Simulation summary

formula, space group, system, theory, remark, result, measured
Sc2S2Te, P-3m1, -, optB88-vdW, without LO-TO splitting, highest-frequency Γ mode without LO–TO splitting 315 cm⁻¹, -
chalcopyrite ZnSnP₂, -, -, HSE, -, computed band gap 1.72 eV, "band gap = 1.66 eV (298 K, direct)"
SiGe, P3̄m1, -, r²SCAN, -, V/N 21.3 Å³ per atom, -
NbIrTiAl, F4̄3m, on the lattice of NbIrCuAl, GGA-PBEsol, without LO-TO splitting, highest-frequency Γ mode without LO–TO splitting 343 cm⁻¹, -
Mo2TaNbC4, Pmm2, -, HSE, -, formation energy from the elements -0.26 eV atom⁻¹, -
VSnSSe3, Cm, on the lattice of ZrSnSSe3, HSE06+D3(BJ), doubtful, computed band gap 0.26 eV, -
2H-BaNiO₃, P6₃/mmc, +1.5% biaxial strain in the (10-10) plane, HSE12s, -, computed Eg (direct) 3.468 eV, -
PdMnO₂, R3̄m, -, HSE, -, magnetization M 1.00 μB/atom, -
AgInSn, P4₂/mmc, -, r2SCAN+D3(BJ)+SOC, -, formation energy from the elements 0.02 eV atom⁻¹, -
Cd2Sn3O8, C2/m, -, r2SCAN+D3(BJ), -, average high-frequency dielectric constant 3.968; static refractive index n(0) averaged over directions 1.992, -
SrCaMgPSb, Cmc2₁, -, GGA-PBEsol, -, B0 42 GPa, -
ScTa₃Zr₂, P6̄2m, -, DFT-LDA, -, computed band gap 0.00 eV, -
Au6MgAl, Fm-3m, -, PET-OMat-S (machine-learned potential), -, longitudinal sound velocity vl (polycrystalline) 3.127 km s⁻¹; S-wave velocity of the polycrystalline material 1.035 km s⁻¹; ΘD (elastic) 135.0 K, -
Sr₂CuO₃, Immm, -1% uniaxial strain along [001], HISS, -, V/N 14.3 Å³ per atom, unstrained Sr2CuO3 (Immm): volume = 14.54 Å³/atom (diffraction)
Cd₂OS, P3m1, at 1 GPa, r2SCANh, -, V/N 20.1 Å³ per atom, -
Hf₂SiC, P6₃/mmc, -, HSE, -, V/N 15.5 Å³ per atom, -
NbRuIrCo, Pmmm, -, HSE, -, formation energy from the elements -0.25 eV atom⁻¹, -
Ta3AlC, Cmcm, -, HSE, -, V/N 14.7 Å³ per atom, -
InGa5BAs7, R3m, -, GGA-PBEsol, -, V/N 22.1 Å³ per atom, -
BaSrCu₂Si₂, P3̄m1, -, GGA-PBEsol, -, V/N 23.0 Å³ per atom, -
Nb3AuN, Pm-3m, -, MACE-MPA-0 (machine-learned potential), -, B0 268 GPa, -
YInSc₂Te₂, P4mm, +0.8% biaxial strain in the (001) plane, WC, -, density of states N(E) averaged over approximately EF ± 0.2 eV 0.993 states/eV per atom, -
SnHg₅Se₅Te, P3m1, -, HSE, -, density of states N(E) averaged over approximately EF ± 0.4 eV 0.240 states/eV per atom, -
4H-SnS₂, P6₃mc, +3% biaxial strain in the (0001) plane, CHGNet 0.3.0+D3(BJ) (machine-learned potential), -, E_strained − E_unstrained 8.091 meV atom⁻¹; ⟨σ∥⟩ (tension positive) 1.694 GPa, -
β-GaSe, P6₃/mmc, -1% biaxial strain in the (10-10) plane, r2SCAN+D3(BJ), without LO-TO splitting, highest-frequency Γ mode without LO–TO splitting 313 cm⁻¹, "unstrained GaSe (hexagonal layered (beta), P63/mmc): highest zone-centre phonon = 306.4 cm⁻¹ (single crystal, Raman scattering)"
Cs2CdTe2, Ibam, -, r2SCAN+D3(BJ)-ATM, doubtful: it includes the strain energy of another functional's geometry, formation energy from the elements -1.10 eV atom⁻¹, -
Pd₂Cd₃, P3̄m1, -, HSE03, -, computed band gap 0.00 eV, -
LiHSe, Cc, +0.8% uniaxial strain along [001], optB88-vdW, -, E_strained − E_unstrained 0.085 meV atom⁻¹; axial stress under uniaxial loading (tensile positive) 0.203 GPa, -
Sc2InYN4, P2/m, -, r²SCAN, -, V/N 12.6 Å³ per atom, -
Cu₃Si₄, I4/mmm, -, r²SCAN, without LO-TO splitting, highest-frequency Γ mode without LO–TO splitting 394 cm⁻¹, -
Zn₂SnSeS₃, Cm, -, SG4, -, V/N 22.5 Å³ per atom, -
Al₂InSe₂S₂, Cm, -, r2SCAN+D3(BJ), doubtful: the cell and its end members may not have kept one structure, ΔH_mix relative to In₃Se₂S₂ (C2/m) and Al₃Se₂S₂ (C2/m) 38.69 meV atom⁻¹, -